BaSrTl2I6 (R3) (+4.5% uniaxial strain along [0001]) was studied in mBEEF, where its energy at which optical absorption first reaches 10 per micrometre equals 4.267 eV, its reflectance R at λ = 589 nm equals 10.72 %, its refractive index at 589 nm equals 1.973, its k at 589 nm equals 0.000, its refractive index at 193 nm equals 1.491 and its k at 193 nm equals 1.212.
Within HSE06, K2TaBr6 (Fm-3m) (remark: doubtful: the cells may be in different spin or electronic states, so their differences needn't come from the stated change) is found to have an average DOS within approximately ±0.2 eV of the Fermi level of 0.913 states/eV per atom.
Within MGGAC, Co2 Ni1 Sc4 Zn1 (R3̄m) is found to have an average DOS within approximately ±0.2 eV of the Fermi level of 0.640 states/eV per atom.
Ag1 Cu2 Sc4 Zn1 (R3̄m) was studied in r²SCAN, where its enthalpy of formation equals -0.31 eV atom⁻¹.
Within B1WC, O12 Sn3 Sr1 Ti4 (Amm2) (at 16 GPa) is found to have a calculated lowest direct bandgap of 1.806 eV.
Within PET-OMat-S (machine-learned potential), Ge2 Pd5 Sr1 (Immm) is found to have an isotropic shear modulus μ (Hill approximation) of 39.90 GPa, a Hill Young's modulus EH of 105.5 GPa, a Poisson's ratio from the Hill-averaged bulk and shear moduli of 0.323, an aggregate compressional wave velocity VP of 4.198 km/s, an aggregate shear-wave velocity VS of 2.148 km/s and a Debye temperature ΘD from the average sound velocity of 271.6 K.
Cr5 N6 Sc1 (C2/m) (at 4 GPa) was studied in BEEF-vdW, where its average DOS within approximately ±0.4 eV of the Fermi level equals 0.612 states/eV per atom, its degree of spin polarisation around EF equals 66.76 % and its largest on-site spin moment equals 2.608 Bohr magnetons.
VSi2C3 (Cmc21) (Cmc21 order with 33% unlike pairs) was studied in r²SCAN, where its V/N equals 10.6 A^3/atom.
Within PBEsol, In4 Ir3 (R3̄m) is found to have an average DOS within approximately ±0.2 eV of the Fermi level of 0.478 states/eV per atom.
neptunium trichloride (P6₃/m) was studied in MS0, where its largest on-site spin moment equals 3.971 Bohr magnetons.
Hf1 Si8 Zr3 (Cm) (chemically ordered, Cm) was studied in BEEF-vdW, where its average DOS within approximately ±0.4 eV of the Fermi level equals 0.276 states/eV per atom.
Ba1 O6 Rh2 Sr1 (P3m1) ((0001)-plane biaxial strain: +3.6%) was studied in rSCAN, where its calculated E_gap equals 0.00 eV.
Within LDA, Al1 As2 In3 Sb2 (P3m1) is found to have a calculated E_gap of 0.00 eV.
Cd1 Fe2 Mn1 (P4/mmm) was studied in PBEsol (remark: without LO-TO splitting), where its ω_max(Γ) equals 272 cm^-1.
Within LAK, Ag5 Al4 (Immm) ((010)-plane biaxial strain: +1.2%) is found to have an average DOS within approximately ±0.2 eV of the Fermi level of 0.334 states/eV per atom.
Ag3CuS2 (I41/a) (+0.8% biaxial strain in the (001) plane) was studied in r²SCAN, where its V/N equals 19.4 A^3/atom. As measured, unstrained Ag3CuS2 (I41/amd) has a volume of 18.41 Å³/atom (diffraction).